First-principles data

Formula, Space group, Method, Result, experiment
tetragonal AsLiRb2S4, "I-42m, no. 121", r²SCAN+rVV10, volume 25.4 Å³/atom, -
monoclinic Cu3Si5Ta5, "Cm, no. 8", DFT (PBE), calculated band gap 0.00 eV, -
rock-salt ClCs, "Fm-3m, no. 225", optB86b-vdW, calculated least direct gap 4.95 eV, ClCs (Pm-3m): band gap = 8.3 eV
orthorhombic B4IrW, "Pmma, no. 51", r2SCAN meta-GGA, shear modulus 217.4 GPa; Young's modulus 531 GPa, -
cubic Cl6Cs2SbTl, "Fm-3m, no. 225", r2SCAN meta-GGA, density 3.69 g/cm³; energy above competing phases 17 meV/atom; cohesive energy 2.98 eV/atom, -
tetragonal CoO6OsSb, "P42nm, no. 102", r2SCAN meta-GGA, formation energy -1.31 eV/atom, -
hexagonal CoV3Zr2, "P63/mmc, no. 194", DFT (PBE), volume 15.9 Å³/atom, -
trigonal Br6Li2Pt, "P-31m, no. 162", HSE06+D3, calculated band gap 2.71 eV, -
trigonal F6NaPb2Tl, "P3m1, no. 156", HSE06 hybrid DFT, calculated band gap 4.63 eV, -
YCl2F, P63/mmc, rev-vdW-DF2, density 3.49 g/cm³; energy above competing phases 21 meV/atom, -
tetragonal BHfOs6Ta, "P4/mmm, no. 123", r2SCAN meta-GGA, net magnetic moment 0.00 μB/atom, -
rhombohedral Be3Pt4Te, "R-3m, no. 166", "the learned potential PET-MAD, at its own relaxed structure and not DFT's", "volume in a learned potential, at its own relaxed structure 14.19 Å³ per atom; formation energy in a learned potential, at its own relaxed structures -0.560 eV per atom; energy above rivals in a learned potential, at its own relaxed structures 140 meV per atom", -
orthorhombic MnO4Tl2, "Fddd, no. 70", r²SCAN+rVV10, largest atomic moment 0.92 μB; magnetisation 0.10 T; size of the spin polarisation at Fermi level 100 %; lead of parallel spins over the best other order 17.3 meV per magnetic atom, -
Ta2NiP, Amm2, r2SCAN meta-GGA, net magnetic moment 0.00 μB/atom, -
SrLaV2O6, Fm-3m, r2SCAN meta-GGA, largest atomic moment 1.06 μB; magnetisation 0.00 T; size of the spin polarisation at Fermi level 0.0 %; lead of parallel spins over the best other order -54 meV per magnetic atom, -
monoclinic I3PS, "P21/m, no. 11", optB86b-vdW, net magnetic moment 0.00 μB/atom, -
monoclinic CuFeO5P, "C2/c, no. 15", r2SCAN meta-GGA, largest altermagnetic splitting 0.31 eV; mean altermagnetic splitting 0.069 eV; lead of the best altermagnetic order over the best other 17.8 meV per magnetic atom, -
monoclinic Br4Pt, "P2/c, no. 13", r²SCAN+rVV10, density 6.22 g/cm³; energy above competing phases 7 meV/atom; cohesive energy 2.72 eV/atom, Br4Pt (Pbca): cohesive energy = 2.43 eV per atom (heats of formation)
tetragonal MgNaP, "P4/nmm, no. 129", r2SCAN meta-GGA, net magnetic moment 0.00 μB/atom, -
hexagonal CNaO3Rb, "P63/mmc, no. 194", r2SCAN meta-GGA, bulk modulus 43 GPa, -
monoclinic B2F7K, "C2, no. 5", DFT (PBE), volume 19.9 Å³/atom, -
KNaIn2Te4, I422, HSE06 hybrid DFT, calculated least direct gap 1.77 eV, -
TbRu2Ge2, I4/mmm, DFT (PBE), density 9.34 g/cm³; energy above competing phases -70 meV/atom; states at Fermi level 0.54 per eV per atom, -
orthorhombic AsBiPdRb2, "Ama2, no. 40", HSE06 hybrid DFT, calculated band gap 1.33 eV, -
cubic CoCu7Li4Si4, "P-43m, no. 215", r2SCAN meta-GGA, formation energy -0.21 eV/atom, -
monoclinic CrFeO3, "C2/m, no. 12", r2SCAN meta-GGA, largest atomic moment 3.53 μB; magnetisation 0.00 T; lead of parallel spins over the best other order -228 meV per magnetic atom, -
monoclinic AuCsSe3, "C2/c, no. 15", DFT (PBE), density 5.39 g/cm³; energy above competing phases -3 meV/atom; cohesive energy 2.83 eV/atom, -
Ni3Pb2As2, R-3m, r2SCAN meta-GGA, volume 17.9 Å³/atom, -
Ba(IO3)2, P-3, r²SCAN+rVV10, density 5.07 g/cm³; energy above competing phases 44 meV/atom; cohesive energy 3.62 eV/atom, Ba(IO3)2 (C2/c): density = 5.23 g/cm³ (293 K)
triclinic BeF6Pd, "P-1, no. 2", r²SCAN+rVV10, shear modulus 26.4 GPa; Young's modulus 64.4 GPa, -
monoclinic F6PbTh, "P21/m, no. 11", r²SCAN+rVV10, net magnetic moment 0.00 μB/atom, -
tetragonal Gd2Sb4Zn, "P-4m2, no. 115", r2SCAN meta-GGA, net magnetic moment 0.00 μB/atom, -